Formula & Space group & System & Functional & Remark & Result & experiment \\
\hline
Ta$_2$PdSi$_2$ & No. 127 & - & DFT-PBEsol & - & E$_{form}$ -0.54 eV/atom & - \\
Cr$_2$Ni$_3$Ir$_3$ & No. 69 & - & DFT-PBEsol & - & longitudinal acoustic velocity (polycrystalline average) 5.819 km s⁻¹; S-wave velocity of the polycrystalline material 3.290 km s⁻¹; θ$_D$ from elastic constants 473.6 K & - \\
CaNi2As2 & P4/nmm & -4.5% biaxial strain in the (001) plane, other dimensions held & PET-OMAD-S (machine-learned potential) & - & E(ε) − E(0) 50.03 meV atom⁻¹; mean biaxial stress (tension positive) -12.45 GPa & - \\
UCuAs$_2$ & No. 129 & - & DFT (LDA) & - & net spin moment 0.51 μB per atom & saturation moment per atom = 0.3175 μB (single crystal, magnetisation) \\
YCdAsO & P4/nmm & - & DFT-PBEsol & - & average volume per atom 18.4 Å^3/atom & - \\
BaSrNiSbO6 & F-43m & +1% biaxial strain in the (001) plane & BLYP & doubtful: the average over energy may be far from the value at the Fermi level itself, and can even change the other way & near-Fermi-level density of states (DOS, window half-width ≈ 0.2 eV) 0.198 states/eV per atom & - \\
CrAu$_2$ & No. 62 & - & TM & not the ground state; doubtful: it includes the strain energy of another functional's geometry & E$_{form}$ 0.17 eV/atom & - \\
Pb$_4$CdS$_3$Se$_2$ & No. 107 & - & PET-OMat-S (machine-learned potential) & - & E$_{form}$ -0.53 eV/atom & - \\
LaSO & Cmce & +2.4% shear strain between [100] and [001] & evGW0@r²SCAN & - & computed bandgap 3.28 eV & LaSO (Cmce): optical gap = 2.56 eV (the onset of absorption within the sulphur pairs, at an unstated temperature, by diffuse reflectance, on a powder) \\
SrNi$_2$Sb$_2$ & No. 139 & - & PBEsol+DMFT & - & maximum long-time d-shell magnetic moment in the paramagnetic phase 0.052 Bohr magnetons; largest unscreened (instantaneous) d-shell local moment 0.923 Bohr magnetons; quasiparticle mass enhancement 1.242 & - \\
Ba$_2$IrO$_4$ & No. 139 & - & r²SCAN+D3(BJ) & doubtful: the cells may be in different spin or electronic states, so their differences needn't come from the stated change & near-Fermi-level density of states (DOS, window half-width ≈ 0.2 eV) 0.496 states/eV per atom & - \\
TaWTi$_3$C$_5$ & No. 160 & - & DFT-r2SCAN & - & mass per unit volume 9.074 g/cm^3; mean nearest-neighbour (NN) spacing 2.177 Å; lattice constant a 3.086 Å; c 37.84 Å; mean bond length between the Ta site and its 6 nearest neighbours 2.204 Å & - \\
NaScO2 & R-3m & - & SevenNet-l3i5 (machine-learned potential) & - & E$_{form}$ -2.61 eV/atom & - \\
anatase TiO2 & I41/amd & +1% biaxial strain in the (001) plane & DFT-r2SCAN & - & E(ε) − E(0) 2.250 meV atom⁻¹; mean biaxial stress (tension positive) 3.035 GPa & - \\
Pb$_3$SnHgSe$_5$ & No. 160 & - & GW (G0W0@r²SCAN) & - & computed bandgap 0.60 eV & - \\
Cu2HgAl2S5 & Cc & - & MACE-MPA-0 (machine-learned potential) & - & E$_{form}$ -0.63 eV/atom & - \\
Sc$_4$PtNi$_2$Ge & No. 166 & - & MACE-MPA-0 (machine-learned potential) & - & bulk modulus B 102 GPa & - \\
L12 Fe3Ga & Pm-3m & +2% uniaxial strain along [110] & DFT-PBEsol & - & computed bandgap 0.00 eV & - \\
Rh$_7$Sn$_3$ & No. 12 & pressurized to 3 GPa & DFT-r2SCAN & - & computed bandgap 0.00 eV & - \\
Cs$_2$PdS$_2$ & No. 71 & - & HLE17 & - & average electron effective mass 1.67 m_e & - \\
PdAuGa$_2$ & No. 123 & - & r²SCAN+SOC & doubtful & average Fermi velocity 9.839 10⁵ m/s & - \\
Mo$_2$O$_3$ & No. 167 & +2% strain applied along the [11$\bar{2}$0] axis & DFT-r2SCAN & - & near-Fermi-level density of states (DOS, window half-width ≈ 0.2 eV) 0.143 states/eV per atom; E(ε) − E(0) 3.790 meV atom⁻¹; uniaxial tensile stress (negative in compression) 5.909 GPa & - \\
CSe2 & P42/mnm & +1.5% shear strain between [110] and [001] & HSE06+D3 & - & computed lowest direct band-gap energy E$_{dir}$ 3.261 eV; E(ε) − E(0) -0.127 meV atom⁻¹; tangential stress 0.017 GPa & - \\
Ag2ZnCl4 & Fmm2 & - & SevenNet-0 (machine-learned potential) & doubtful: it relaxed to a cell whose proportions differ from the given one's by over 8% & ΔE vs. I$\bar{4}$ order -10.78 meV atom⁻¹ & - \\
ZrMo$_3$S$_8$ & No. 44 & - & rev-vdW-DF2 & doubtful: the average over energy may be far from the value at the Fermi level itself, and can even change the other way & near-Fermi-level density of states (DOS, window half-width ≈ 0.4 eV) 0.311 states/eV per atom & - \\
calcio-olivine (Ca$_2$SiO$_4$) & - & - & mBEEF & - & computed lowest direct band-gap energy E$_{dir}$ 5.167 eV & - \\
In$_2$GaAl$_2$N$_5$ & No. 119 & - & PET-OMAD-S (machine-learned potential) & - & bulk modulus B 164 GPa & - \\
In$_2$Ga$_4$Te$_5$Se & No. 8 & - & PET-MAD-S 1.6+D3(BJ) (machine-learned potential) & - & Voigt–Reuss–Hill shear modulus 14.62 GPa; Young's modulus E in the Hill approximation 36.62 GPa; Poisson's ratio (Voigt–Reuss–Hill average) 0.253 & - \\
Li$_2$TlCl$_5$ & No. 107 & - & DFT-PBEsol & doubtful: two programs disagree under PBEsol & average volume per atom 36.0 Å^3/atom & - \\
Ag$_3$TeSe$_4$ & No. 74 & - & PET-OMAD-S (machine-learned potential) & - & maximum zone-centre vibrational frequency of the computational cell 186.3 cm⁻¹; E$_{rel}$ (reference: C2/m ordering, 42% unlike pairs) 14.27 meV atom⁻¹ & - \\
WCo$_5$ & No. 65 & - & PBEsol+SOC & - & near-Fermi-level density of states (DOS, window half-width ≈ 0.2 eV) 1.227 states/eV per atom; largest on-site spin moment 1.233 Bohr magnetons; largest single-atom μ$_{orb}$ (magnitude) 0.057 Bohr magnetons & - \\
VTe$_2$ & No. 186 & - & PBEsol+DMFT & - & maximum long-time d-shell magnetic moment in the paramagnetic phase 1.055 Bohr magnetons; largest unscreened (instantaneous) d-shell local moment 2.151 Bohr magnetons; quasiparticle mass enhancement 2.016 & - \\